[DFT-PBE] MnP-type ZrTe in Pnma, (100) surface, 7.4 Å film: mean distance to the nearest neighbour = 2.846 Å, distance between the film's outermost nuclei = 7.830 Å, shortest distance between two atoms = 2.818 Å
[rSCAN] cubic intermetallic BeCo (110) in Pm3̄m, t_film = 3.6 Å (remark: doubtful: it includes the strain energy of another functional's geometry): surface energy = 2.54 J/m²
[DFT-PBEsol] tetragonal intermetallic LiAg₃ (100) in I4/mmm, t_film = 4.0 Å: mean distance to the nearest neighbour = 2.743 Å, distance between the film's outermost nuclei = 2.341 Å, shortest distance between two atoms = 2.724 Å
[DFT-PBE] rhombohedral Si₂CGe (112̄0) in R3m, t_film = 3.4 Å: electron affinity = 4.19 eV
[MACE-MPA-0 (machine-learned potential)] tetragonal intermetallic AuGaAl in P4mm (remark: without LO-TO splitting): top optical phonon = 297 cm⁻¹
[DFT-r2SCAN] trigonal Mg₂SnZn₃S₃Se₃ (101̄0) in P31m, t_film = 12.1 Å (remark: doubtful: it includes the strain energy of another functional's geometry): surface energy = 0.31 J/m²
[PET-OMat-S (machine-learned potential)] monoclinic Ge₅STe₄ in Cm: energy of formation = -0.11 eV per atom
[DFT-r2SCAN] MgGeN2 in R3m, neutral N vacancy (next to 3 Ge and 1 Mg), 28-atom cell, from the pure elements: defect formation energy = 3.06 eV
[DFT-PBE] zinc cadmium oxide ZnCdO₂, (110)-cut slab, parent-cubic {100} orientation, thickness of about 9 Å, with replacement of the outermost cadmium by calcium: calculated band gap = 0.27 eV
[PBE+D3(BJ)] hexagonal Hg₃AsSe₄I in P6₃mc: calculated band gap = 1.15 eV [experiment: band gap = 2.13 eV (optical absorption)]
[DFT-PBE] CrB-type scandium monosilicide (001), t_film = 7.3 Å: work function = 3.62 eV
[r²SCAN+D3(BJ)] chalcopyrite cadmium tin diphosphide in I4̄2d (remark: doubtful: it includes the strain energy of another functional's geometry): energy of formation = -0.16 eV per atom [experiment: formation enthalpy = -89.8 kJ/mol]
[DFT-PBE] hexagonal intermetallic RhCo in P6̄m2: net moment = 1.27 μB per atom
[rVV10] Ge3Bi2Te6 in Cm, B substituting for Ge (site 2 of 3), 1 in 9 (remark: doubtful): density of states within about 0.4 eV of the Fermi level = 0.272 states/eV per atom
[r²SCAN+D4] rock-salt aluminium arsenide (001), t_film = 13.1 Å: work function = 4.82 eV
[HSE06@PBE] monoclinic Pb₄S₂SeTe (100) in C2/m, t_film = 14.1 Å: ionization potential = 5.68 eV
[DFT-PBEsol] cubic potassium thallium chloride K₃TlCl₄ in Pm3̄m: volume = 30.4 Å³ per atom
[DFT-r2SCAN] rhombohedral barium strontium oxide BaSrO₂ (112̄0) in R3̄m, t_film = 3.8 Å: surface energy = 0.73 J/m²
[EAM (force field)] Pt2Pd3 in Immm, (001) surface, 13.9 Å film: surface energy = 1.76 J/m²
[PET-OMat-S (machine-learned potential)] ZnBi2O6 in P42/mnm, (001) surface, 5.0 Å film: surface energy = 1.54 J/m²
[PET-OMat-S (machine-learned potential)] tetragonal cobalt zirconium silicide Co₂ZrSi₂ (100) in I4/mmm, t_film = 5.6 Å: surface energy = 2.42 J/m²
[DFT-r2SCAN] orthorhombic hafnium titanium carbide HfTiC (010) in Cmmm, t_film = 15.3 Å: mean distance to the nearest neighbour = 2.170 Å, distance between the film's outermost nuclei = 14.36 Å, shortest distance between two atoms = 2.129 Å
[DFT-PBEsol] MgZn5S3Te3 in Pm, neutral Zn vacancy (site 5 of 5), 24-atom cell, from the pure elements (remark: doubtful): defect formation energy = 2.16 eV
[HSE06@PBE] trigonal Mo₄S₃Se₃Te₂ in P3m1: calculated widest gap near the Fermi level = 0.727 eV, calculated gap between filled and empty levels = 0.727 eV
[PBEsol+D3(BJ)] tetragonal Ga₂AlNAs₂ (100) in I4̄m2, t_film = 3.8 Å: electron affinity = 4.53 eV
[DFT-PBEsol] tetragonal intermetallic TiAu₃ (100) in I4/mmm, t_film = 6.4 Å: work function = 4.85 eV
[r²SCAN+D3(BJ)] SnSiGe2S4Se4 in Pm, neutral S vacancy (next to 2 Ge and 1 Sn), 24-atom cell (remark: doubtful): density of states within about 0.4 eV of the Fermi level = 0.105 states/eV per atom
[HSE06@PBE] rhombohedral magnesium orthotellurate in R3̄, neutral Te antisite on the Mg site (TeMg), supercell size: 40 atoms: calculated widest gap near the Fermi level = 2.309 eV, calculated gap between filled and empty levels = 1.701 eV
[DFT-PBEsol] orthorhombic yttrium lead vanadium oxide YPb₂VO₆ in Amm2: mean electron mass = 1.16 electron masses
[DFT-HSE06] monoclinic silicon(IV) oxide in P2₁, neutral vacant O site (VO) (site 4 of 4), supercell size: 36 atoms: calculated widest gap near the Fermi level = 6.898 eV, calculated gap between filled and empty levels = 6.898 eV [experiment: SiO2 (P3221): optical gap = 8.5 eV (the onset of absorption, not the exciton's peak, at 80 K, by optical absorption, on a single crystal)]
[DFT-PBEsol] monoclinic iron indium antimonide Fe₂InSb (100) in P2₁, t_film = 5.0 Å: net moment = 1.14 μB per atom
[DFT-PBEsol] monoclinic intermetallic RhNi₂Al₃ in C2/m: energy of formation = -0.79 eV per atom